Computed values

tetragonal Y2Sc2InN5 (#139), (110) facet, 7.1 Å thick by DFT-PBE -> IP 3.42 eV
hexagonal NbS2 (niobium disulfide) (#194) by PBE+D3(BJ) -> volume 18.1 Å³ per atom
monoclinic In4S5Se (#5), neutral S antisite on the Se site, 40-site supercell, all Δμ = 0 relative to the elemental phases by DFT (LDA) -> defect formation enthalpy ΔHf -0.36 eV
orthorhombic Al2B4PN5 (#21) by r²SCAN+rVV10 (remark: doubtful: it includes the strain energy of another functional's geometry) -> enthalpy of formation -0.92 eV atom⁻¹
triclinic Al2AsSb (#1), neutral vacancy on the Sb sublattice (site 3 of 3), 24-atom host supercell by hybrid DFT (HSE06) (remark: doubtful) -> net magnetic moment of the simulation cell (spin only) 0.000 Bohr magnetons, largest local spin magnetic moment μ_spin 0.000 Bohr magnetons
cubic Al3Co (#221) by DFT-PBEsol -> polycrystalline shear wave velocity 3.953 km s⁻¹, elastic-constant Debye temperature TD 552.9 K, highest phonon frequency at q = 0 for the cell used in the calculation 408.6 cm^-1
orthorhombic SiGe3O8 (#71) by DFT-PBE (remark: doubtful: it includes the strain energy of another functional's geometry) -> SiO2–GeO2 mixing energy (P42/mnm endmembers as reference) 18.72 meV/atom
orthorhombic Ta2NbN3 (#25), neutral vacancy on the N sublattice (site 2 of 4), 24-site supercell, all Δμ = 0 relative to the elemental phases by MACE-MPA-0 (machine-learned potential) -> defect formation enthalpy ΔHf 2.16 eV
orthorhombic WSeTe (#44), freestanding sheet, 2 ML by rev-vdW-DF2 -> theoretical electronic band gap 1.05 eV
orthorhombic Ga3AlAs4 (#25) by DFT-PBEsol -> theoretical largest spacing between adjacent energy levels near the Fermi level 0.722 eV, theoretical ε(lowest unoccupied) − ε(highest occupied) 0.722 eV; vs measured: Ga0.75Al0.25As (alloy, F-43m): band gap 1.81 eV (film, 300 K, direct, reflectivity)
rhombohedral Pt3CuAl4 (#146), substitutional Ag impurity at the Cu site, on 1 of 4 sublattice sites by DFT-PBEsol -> unit-cell edge length a 6.863 Å, lattice parameter c 8.429 Å, average distance from the dopant site to its 7 nearest neighbors 2.662 Å, change in average atomic volume 1.030 %
3C-aluminum nitride, (110) facet, 7.8 Å thick by HSE03 -> theoretical direct gap Eg,dir 3.636 eV; vs measured: AlN (F-43m): smallest direct gap 5.93 eV (film, spectroscopic ellipsometry)
tetragonal LiAlSi (#129), (001) facet, 19.9 Å thick by DFT-PBE -> near-Fermi-level density of states (DOS, window half-width ≈ 0.2 eV) 0.162 states/eV per atom
rutile TiO2 (P42/mnm) by DFT (r2SCAN) (remark: doubtful) -> electron effective mass 0.89 mₑ; vs measured: TiO2 (anatase, I41/amd): electron mass 1 m_e (smallest effective mass, slightly oxygen-deficient)
hexagonal Ac3In (#194), neutral vacancy on the In sublattice, Ac-rich environment, 24 atoms per supercell by DFT (r2SCAN) -> defect formation enthalpy ΔHf 2.01 eV
brezinaite (Cr3S4) (C2/m), (001) surface, 16.2 Å film by PW91 -> magnetic moment per atom 1.23 μ_B/atom